When Hf$_2$ZrTiO$_8$ [Pm] (uniaxial [010] strain of +0.8%) is calculated with PET-MAD-S 1.6 (machine-learned potential), the volume per atom is 11.3 Å³ per atom.

When NiAu$_2$InSn [P3m1] (external pressure of 4.5 GPa) is calculated with LAK, the calculated band gap is 0.00 eV.

We ran LDA on Sc$_2$YGa$_2$N$_5$ [R3m] and found that its volume per atom is 10.9 Å³ per atom.

We ran WC on Li$_2$TaSbO$_6$ [R3] (remark: doubtful: it includes the strain energy of another functional's geometry) and found that its formation energy is -2.21 eV/atom.

When InGaScAlO$_6$ [R3] (uniaxial [0001] strain of +1%) is calculated with LDA, the calculated band gap is 2.97 eV.

We ran GGA-PBE on CdSnSb$_2$ [P3m1] (external pressure of 3 GPa) and found that its density of electronic states g(E) within roughly 0.2 eV on either side of the Fermi level is 0.256 states/eV per atom and its mean Fermi speed is 3.461 10⁵ m/s.

We ran GGA-PBEsol on Fe2GaSb [P21] (-2.4% biaxial strain in the (001) plane) and found that its calculated band gap is 0.00 eV.

When MoSTe [R3m] (+3.6% equibiaxial strain in (0001)) is calculated with rev-vdW-DF2, the lowest optical phonon frequency at Γ (imaginary shown as negative) is 156.6 cm⁻¹.

When SrGeTi$_2$O$_6$ [P4mm] is calculated with GW (G0W0@PBE), the calculated band gap is 2.97 eV.

We ran WC on Pt$_2$Ge [Pnma] and found that its calculated band gap is 0.00 eV.

We ran GGA-PBE on MgHfO$_3$ [Cm] (lattice fixed to that of CdHfO$_3$) and found that its average distance from each atom to its closest neighbor is 2.107 angstrom and its mean distance between the Mg site and its first-shell neighbors is 2.350 angstrom.

When gamma-Li$_3$PO$_4$ (-3% (001) biaxial strain, out-of-plane dimension fixed) is calculated with GGA-PBEsol, the strain energy E$_s$ is 12.93 meV atom⁻¹ and the half-trace of the in-plane stress tensor (compression negative) is -6.778 GPa.

We ran vdW-DF-cx on tetragonal GeO$_2$ (external pressure of 9 GPa) and found that its volume per atom is 9.4 Å³ per atom. As measured, GeO2 (P42/mnm) at ambient pressure has a volume of 9.26 Å³/atom (diffraction).

When PbHgTe$_2$ [R-3m] is calculated with GGA-PBE, the formation energy is -0.18 eV/atom.

When GaGe$_2$SbTe$_5$ [P3m1] is calculated with r²SCAN+rVV10, the calculated band gap is 0.00 eV.

When SrZrPd$_4$Si$_4$ [P4mm] is calculated with SevenNet-l3i5 (machine-learned potential), the volume per atom is 17.6 Å³ per atom.

We ran BLYP on cubic SbRb$_3$ [Fm-3m] and found that its volume per atom is 47.8 Å³ per atom.

We ran LDA on Cu2Tl2SSe3 [C2] and found that its Tl-site bond length averaged over the 4 nearest neighbours is 2.656 angstrom.

We ran PET-OMAD-S (machine-learned potential) on TiMoN [I-4m2] and found that its elastic constant C$_{44}$ is 89.35 GPa, its VRH Poisson's ratio is 0.295, its polycrystalline longitudinal sound velocity is 6.924 km/s, its shear sound speed (polycrystalline) is 3.733 km/s and its Θ$_D$ (elastic) is 547.0 K.

When In$_5$GaN$_6$ [P3m1] (+1.5% equibiaxial strain in (0001)) is calculated with GGA-PBEsol, the out-of-plane strain normal to (0001) is -1.103 %.

When TiNbO$_4$ [I-4m2] is calculated with GGA-PBEsol, the density of electronic states g(E) within roughly 0.2 eV on either side of the Fermi level is 0.601 states/eV per atom, the DOS spin polarization near E$_F$ is 69.83 % and the highest spin magnetic moment among all atomic sites is 0.456 μ_B.

When MnZnOS [P3m1] (uniaxial [0001] strain of -1.5%) is calculated with GGA-PBE, the average lateral strain is 0.418 %.

When CdZn$_3$O$_4$ [Cm] (lattice fixed to that of MgZn$_3$O$_4$) is calculated with r²SCAN, the average distance from each atom to its closest neighbor is 1.945 angstrom and the Cd-site bond length averaged over the 4 nearest neighbours is 2.112 angstrom.

We ran GGA-PBEsol on GaAlP$_2$ [R3m] (lattice fixed to that of GaAlAs$_2$) and found that its lowest optical phonon frequency at Γ (imaginary shown as negative) is 99.87 cm⁻¹.